HSE06 gives Zr₂N₂O (#139) an atomic volume of 17.6 Å³ per atom.
r2SCAN+rVV10+SOC gives ordered MoS₀.₅Te₀.₂₅Se₁.₂₅ (#6) an atomic volume of 20.6 Å³ per atom.
PBEsol predicts that Au₂C₃SeS₂ (#2) has an atomic volume of 17.8 Å³ per atom.
SevenNet-l3i5 (machine-learned potential) gives corundum-type V2O3 (R-3c) an atomic volume of 10.7 Å³ per atom. When V2O3 (R-3c) is measured, the volume is 9.88 Å³/atom (diffraction).
PBEsol predicts that ordered W₀.₂₅Mo₀.₇₅P₁.₅Sb₀.₅ (#8) has an atomic volume of 16.0 Å³ per atom.
PBEsol predicts that GaZn₄ (#12) has an atomic volume of 14.9 Å³ per atom.
PET-MAD-S 1.6 (machine-learned potential) predicts that Al₈Rh₅Ir (#10) has an atomic volume of 14.7 Å³ per atom.
PET-OMAD-S (machine-learned potential) predicts that CdCuCsSeS (#12) has an atomic volume of 27.3 Å³ per atom.
HSE06 predicts that Ni₃CuCa₄Si₈ (#12) has an atomic volume of 17.6 Å³ per atom.
HSE06 gives CdAg₂SiSe₂Te₂ (#42) an atomic volume of 28.8 Å³ per atom.
SevenNet-l3i5+D3(BJ) (machine-learned potential) predicts that SnPdS₄ (#2) has an atomic volume of 20.1 Å³ per atom.
SevenNet-l3i5 (machine-learned potential) gives Ca4YIn5 (P4/mmm) an atomic volume of 28.6 Å³ per atom.
r2SCAN+D3(BJ) predicts that Ir2O2F3 (C2/c) has an atomic volume of 11.2 Å³ per atom.
PBEsol predicts that Sc5Pt4Zn (P4/mmm) has an atomic volume of 17.4 Å³ per atom.
r2SCAN predicts that Mn5FePt2Ni8 (P-1) (remark: doubtful) has an atomic volume of 12.4 Å³ per atom.
r2SCAN predicts that CuAu (#221) has an atomic volume of 14.5 Å³ per atom. Measurements on CuAu (P4/mmm) find a volume of 14.39 Å³/atom (diffraction).
MS-PBEl gives IrRuO₄ (#109) an atomic volume of 10.7 Å³ per atom.
r2SCAN gives VTaZr₂Ge₂ (#71) an atomic volume of 17.7 Å³ per atom.
r2SCAN predicts that Ru₃MnTa₂ (#123) has an atomic volume of 15.3 Å³ per atom.
HSE06 predicts that potassium cuprate(III) (KCuO₂) (#63) has an atomic volume of 17.6 Å³ per atom. As measured, it has a volume of 17.39 Å³/atom (diffraction).
PBEsol predicts that ordered KIn₀.₅Ga₀.₅Te₂ (#82) has an atomic volume of 37.0 Å³ per atom.
PBEsol gives NiCuSrF₆ (#5) an atomic volume of 13.8 Å³ per atom.
PBEsol predicts that Al₆Cu (#148) has an atomic volume of 15.4 Å³ per atom.
PBEsol gives ordered CdSi₀.₅Ge₀.₅O₃ (#146) an atomic volume of 10.9 Å³ per atom.
r2SCAN gives GaYb (#221) an atomic volume of 22.4 Å³ per atom. Experimentally, GaYb (P4/mmm) has a volume of 22.97 Å³/atom (diffraction).
PBEsol predicts that CuTi₅ (#65) has an atomic volume of 15.6 Å³ per atom.
r2SCAN+SOC gives Mo₅Ta₂ (#166) an atomic volume of 16.2 Å³ per atom.
MS-B86bl predicts that Ag₂CoY₈ (#12) has an atomic volume of 27.1 Å³ per atom.
PBEsol predicts that ordered CuZn₀.₅Cd₀.₅GaS₃ (#1) has an atomic volume of 19.4 Å³ per atom.
MACE-MPA-0 (machine-learned potential) predicts that ordered Hg₀.₄Zn₀.₆Se₀.₈Te₀.₂ (#44) has an atomic volume of 27.6 Å³ per atom.
HSE06 gives β-BiCsS₂ (#14) an atomic volume of 35.2 Å³ per atom.
SevenNet-0 (machine-learned potential) predicts that Mg3Y3PtAgAl (P-6) has an atomic volume of 22.9 Å³ per atom.